With SevenNet-l3i5 (machine-learned potential), we obtain for MgZnSeTe (#25) a volume per atom of 28.6 Å³ per atom.
With WC, we obtain for RuSi2 (#123) a density of states N(E) averaged over approximately E_F ± 0.2 eV of 0.280 states/eV per atom and a Fermi-surface average of v_F of 4.129 10⁵ m/s.
With MACE-MPA-0 (machine-learned potential), we obtain for Ti5WMn4 (#123) a polycrystalline shear modulus in the Voigt-Reuss-Hill approximation of 51.07 GPa, a Young's modulus (Voigt–Reuss–Hill average) of 138.8 GPa, a c11 of 255.2 GPa, a c12 of 118.8 GPa, a c13 of 115.8 GPa and a c33 of 270.4 GPa.
Calculations on RbHfBr3 (#194) with LDA yield a calculated E_g of 0.00 eV.
Calculations on Sc6CN2 (C2/m) with r²SCAN yield a density of states N(E) averaged over approximately E_F ± 0.2 eV of 0.578 states/eV per atom, a polycrystalline shear modulus in the Voigt-Reuss-Hill approximation of 60.76 GPa, a Young's modulus (Voigt–Reuss–Hill average) of 151.7 GPa, a Hill-averaged Poisson ratio of 0.249, a longitudinal sound speed in the polycrystalline material of 7.235 km s⁻¹ and an isotropic aggregate V_S of 4.184 km s⁻¹.
Calculations on SrCu3Ge4O12 (#204) (using the SrCu3Sn4O12 cell parameters) with r²SCAN yield a highest spin magnetic moment among all atomic sites of 0.645 μ_B.
With GFN1-xTB (tight binding), we obtain for WMoSSe3 (#6) (+0.8% uniaxial strain parallel to [010]) (remark: doubtful: it relaxed to a cell whose proportions differ from the given one's by over 8%) a calculated E_g of 1.26 eV.
With HSE, we obtain for CsKVF2Br4 (#119) a calculated E_g of 2.58 eV.
Calculations on α-sodium ferrite with CHGNet 0.3.0 (machine-learned potential) (remark: not the ground state) yield a volume per atom of 11.0 Å³ per atom. In the lab, NaFeO2 (Pna21) shows a volume of 13.60 Å³/atom (diffraction).
Calculations on GeIn4STe6 (#164) (ε_biax = -2% in the (0001) plane) with rev-vdW-DF2 yield a density of states N(E) averaged over approximately E_F ± 0.4 eV of 0.388 states/eV per atom, an E(ε) − E(0) of 4.294 meV atom⁻¹ and a ⟨σ_∥⟩ (tension positive) of -1.167 GPa.
With r²SCAN, we obtain for K2NiF4-type La2NiO4 (shear strain of +5.4% between the [100] and [001] directions) (remark: not the ground state) a density of states N(E) averaged over approximately E_F ± 0.2 eV of 0.034 states/eV per atom, a highest spin magnetic moment among all atomic sites of 1.658 μ_B, an E(ε) − E(0) of 8.951 meV atom⁻¹ and a stress in shear of 3.959 GPa. In experiments on unstrained La2NiO4 (P42/ncm), the ordered moment is 1.7 μB (for Ni, roughly).
Calculations on famatinite-type Cu3SbSe4 (+2% strain along [001], no Poisson relaxation) with HSE yield a calculated E_g of 0.00 eV. When unstrained Cu3SbSe4 (I-42m) is measured, the band gap is 0.31 eV (300 K, reported gaps scatter widely, probably defects, absorption).